rhombohedral AlInSb<sub>2</sub> [R3m, no. 160] was studied in PBEsol, where its average volume per atom equals 31.9 Å³ per atom.
monoclinic Ni<sub>2</sub>Co<sub>2</sub>SiGe<sub>3</sub> [Pm, no. 6] was studied in PET-OMat-S (machine-learned potential), where its heat of formation equals -0.32 eV per atom.
Within PW91, rhombohedral zinc germanium nitride (ZnGeN<sub>2</sub>) [R3m, no. 160] is found to have an incompressibility of 147 GPa.
tetragonal Ba<sub>8</sub>Sb<sub>4</sub>OH<sub>2</sub> [I4/mmm, no. 139] ((001) plane strained biaxially by -1.2%) was studied in PBEsol, where its a-axis length equals 5.114 Å, its unit cell dimension c equals 37.71 Å, its mass density equals 5.401 g/cm^3, its average nearest-neighbour interatomic distance equals 2.915 Å, its minimum distance from Sb to its nearest neighbors equals 3.420 Å and its first-shell Sb bond distance (max.) equals 4.059 Å. Experimentally, unstrained Ba8Sb4OH2 (I4/mmm) has a = 5.153, c = 37.917 Å (X-ray diffraction).
Li5TaSe5 [C2/m] was studied in MACE-MPA-0 (machine-learned potential), where its incompressibility equals 33 GPa.
Within PBEsol, an atomically thin sheet of scandium aluminate (ScAlO<sub>3</sub>) is found to have an average nearest-neighbour interatomic distance of 1.904 Å, a z<sub>max</sub> − z<sub>min</sub> of the atomic positions of 4.474 Å, an a-axis length of 3.113 Å and a mean distance d<sub>avg</sub> of the 4 nearest atoms from the Sc site of 1.931 Å.
orthorhombic Sn<sub>3</sub>HfO<sub>8</sub> [Cmmm, no. 65] was studied in HSE06@PBE, where its calculated band gap E<sub>g</sub> equals 3.32 eV.
Within PBE, Co3NiSi4 [R3] (at 8 GPa) is found to have a ΔV/V of -3.415 %.